MoWTe4 in No. 8, 2D slab, 1 layer; AM05; CBM depth below vacuum 3.6 eV
ZnBaAsF in No. 129, (100) facet, 4.2 Å film; DFT (PBEsol); CBM depth below vacuum 2.9 eV
α-cristobalite SiO2 in No. 92, (001) facet, 8.9 Å film; PBE0@PBE; CBM depth below vacuum 3.4 eV; vs expt.: SiO2 (amorphous): electron affinity 0.9 eV (300 K, approximate)
LiI, slab cut parallel to the (110) plane, about 10 Å thick, with Na for the outermost Li; DFT (PBEsol); CBM depth below vacuum 1.9 eV
WS2 in No. 194, 2D slab, 3 layers; DFT-LDA; CBM depth below vacuum 4.4 eV; vs expt.: WS2 (R3m): electron affinity 3.62 eV (film, 1 layer, inverse photoemission with UPS)
TiO2, slab cut parallel to the (001) plane, about 9 Å thick, with S for the outermost O; DFT (PBEsol); CBM depth below vacuum 5.2 eV
Bi4Sb2Te9, neutral Bi-on-Sb antisite in a sheet, 30-atom cell; DFT-LDA; CBM depth below vacuum 4.7 eV
Ir2SbAsS2 in No. 4, (001) facet, 11.8 Å film; DFT (PBE); CBM depth below vacuum 4.5 eV
Al2NP in R3m, (11-20) surface, 3.5 Å film; rSCAN; CBM depth below vacuum 3.1 eV
HgP4 in No. 14, (010) facet, 10.4 Å film; r2SCAN meta-GGA; CBM depth below vacuum 4.4 eV
BaSeS in No. 9, (010) facet, 4.9 Å film; DFT (PBE); CBM depth below vacuum 3.6 eV
Ga2TeSe in No. 156, 2D slab, 3 layers; r2SCAN meta-GGA (remark: doubtful); CBM depth below vacuum 4.2 eV